Computed values

Crystal & Space group & System & Functional & Remark & Average volume per atom [Å3/atom] & observed \\
\hline
CLiNO & Cmcm & - & r2SCAN+D4 & - & 10.6 & - \\
Au$_3$Ti & P4/mmm & - & EAM (force field) & - & 17.5 & - \\
Cd2HgSeTe2 & Imm2 & - & GGA-PBEsol & - & 32.4 & - \\
Al$_2$BaGa$_2$O$_8$Sr & P-3 & - & DFT-LDA & - & 13.6 & - \\
potassium sulfite & P-3m1 & - & OFR2 & - & 17.4 & - \\
Bi2Sb2S3Te3 & R-3m & - & DFT-LDA & - & 27.6 & - \\
AgCu$_2$FrSe$_2$ & C2/m & - & GGA-PBEsol & - & 30.7 & - \\
Pd$_3$V & Pm-3m & +0.8% isotropic strain within the (111) plane & SCAN+rVV10 & not the ground state & 14.4 & unstrained Pd3V (I4/mmm): volume = 14.34 Å³/atom (diffraction) \\